Simulation summary

| Crystal | Symmetry | System | Functional | Remark | Result | expt. |
|---|---|---|---|---|---|---|
| TiW2 | Fmmm | (100)-oriented surface, 6.3 Å thin film | DFT (PBE) | - | specific surface energy 3.15 J m-2 | - |
| GeSiTi | Fdd2 | (100)-oriented surface, 3.7 Å thin film | DFT (PBEsol) | - | ⟨d_NN⟩ 2.491 Å; slab thickness d between the centres of the outermost atoms 2.784 Å; separation of the closest pair of atoms 2.461 Å | - |
| N2RuZr | R-3m | - | PET-OMat-S (machine-learned potential) | - | formation energy -0.77 eV atom⁻¹ | - |
| MoN2Ti | P-3m1 | (10-10)-oriented surface, 9.8 Å thin film | DFT-LDA | - | specific surface energy 2.42 J m-2 | - |
| O2PbSn | P4/nmm | freestanding sheet, layer count 2 | revPBE+D3(BJ) | - | E_vac − E_CBM 3.32 eV | - |
| ordered Cd0.5Zn0.5O | Pmmm | - | DFT (PBEsol) | - | volumetric mass density 7.627 g/cc; ⟨d_NN⟩ 2.180 Å; unit cell dimension a 3.127 Å; lattice constant b 4.553 Å; unit cell dimension c 9.624 Å; mean bond length at the Cd site for 6-fold coordination 2.325 Å | - |
| HfN2Ta | P-6m2 | (11-20)-oriented surface, 4.5 Å thin film | r2SCAN meta-GGA | doubtful: it includes the strain energy of another functional's geometry | specific surface energy 2.56 J m-2 | - |
| Al8P3As2Sb3 | Pm | - | vdW-DF-C09 | - | hole conductivity effective mass (directional harmonic mean) 0.248 m₀ | - |
| rock salt zirconium mononitride | Fm-3m | - | DFT (PBE) | doubtful: it includes the strain energy of another functional's geometry | formation energy -1.76 eV atom⁻¹ | formation enthalpy = -87 kcal/mol (298 K) |
| ordered Sn0.25Si0.75C | R3m | (11-20)-oriented surface, 4.8 Å thin film | DFT (PBE) | - | ⟨d_NN⟩ 1.864 Å; slab thickness d between the centres of the outermost atoms 3.807 Å; separation of the closest pair of atoms 1.787 Å | - |
| ordered Mg0.5Cd0.5I2 | - | neutral I vacancy (VI) (next to 2 Cd and 1 Mg) in a sheet, 36-atom cell, μ_i = μ_i(pure element) | SevenNet-0 (machine-learned potential) | - | formation energy E_f 1.20 eV | - |
| In3Al2P5 | Cm | neutral Al vacancy (site 2 of 2), 30-atom cell | DFT (PBE) | doubtful: the moment doesn't fit the electron count, so bands are partly filled on this k-mesh | theoretical max. energy gap near E_F 0.870 eV; theoretical E_gap (HOMO-LUMO) 0.000 eV | In3Al2P5 (alloy, P63mc): band gap = 2.23 eV (nanostructure, 300 K, photoluminescence) |
| tungsten disulphide (WS2) | P63/mmc | - | HSE06@PBE | - | theoretical VBM–CBM gap 1.33 eV | band gap = 1.35 eV (indirect) |
| ordered Al0.25In0.75Sb | P-43m | - | B3LYP | - | theoretical VBM–CBM gap 1.49 eV | - |
| S2SeSnTeZr | - | freestanding sheet | r2SCAN meta-GGA | doubtful | work function φ 5.60 eV | - |
| MoSSe | Pnma | neutral Mo vacancy (VMo), 24-atom cell, μ_i = μ_i(pure element) | PET-OMAD-S+D3(BJ) (machine-learned potential) | - | formation energy E_f 5.61 eV | - |
| CGe2Si3 | Imm2 | substitutional P on the Ge site (PGe), with 25% phosphorus | DFT (PBEsol) | - | unit cell dimension a 3.663 Å; lattice constant b 10.77 Å; unit cell dimension c 5.023 Å; avg. dopant–NN distance (4 neighbors) 2.321 Å; volumetric strain based on volume per atom -2.510 % | - |
| AgAlCu | P3m1 | neutral Al vacancy (VAl), 27-atom simulation cell | PBE+rVV10L | doubtful: the k-mesh, or the interpolation on it, may be too coarse | DOS near E_F (about ±0.4 eV) 0.339 states/eV per atom | - |
| elemental silver (Ag) | R-3m | (0001)-oriented surface, 4.7 Å thin film | DFT (PBE) | doubtful | DOS near E_F (about ±0.2 eV) 0.298 states/eV per atom | - |
| GeS4Se4Sn3 | P3m1 | - | PET-OMat-S+D3(BJ) (machine-learned potential) | - | Hill shear modulus 19.15 GPa; VRH-averaged elastic modulus E 48.81 GPa; elastic stiffness constant C11 113.6 GPa; elastic stiffness constant C12 39.77 GPa; elastic stiffness constant C13 15.76 GPa; elastic stiffness constant C33 30.59 GPa | - |
| AlGa2InSb4 | Cm | - | PBE+D3 | - | theoretical VBM–CBM gap 0.15 eV | - |
| CoGe2RuV2 | Pmn21 | (100)-oriented surface, 3.8 Å thin film | DFT-LDA | - | work function φ 4.66 eV | - |
| silicon dioxide (SiO2) | Imma | neutral Si vacancy (VSi), 36-atom simulation cell | DFT-LDA | - | net spin magnetic moment per cell 4 μB; largest local spin magnetic moment μ_spin 0.851 μB | - |
| BC8 elemental silicon | - | (110)-oriented surface, 11.8 Å slab, dangling bonds saturated with H | DFT-LDA | doubtful: it includes the strain energy of another functional's geometry | excess energy per unit surface area vs. the bulk and free H2 molecules -0.070 J m-2 | - |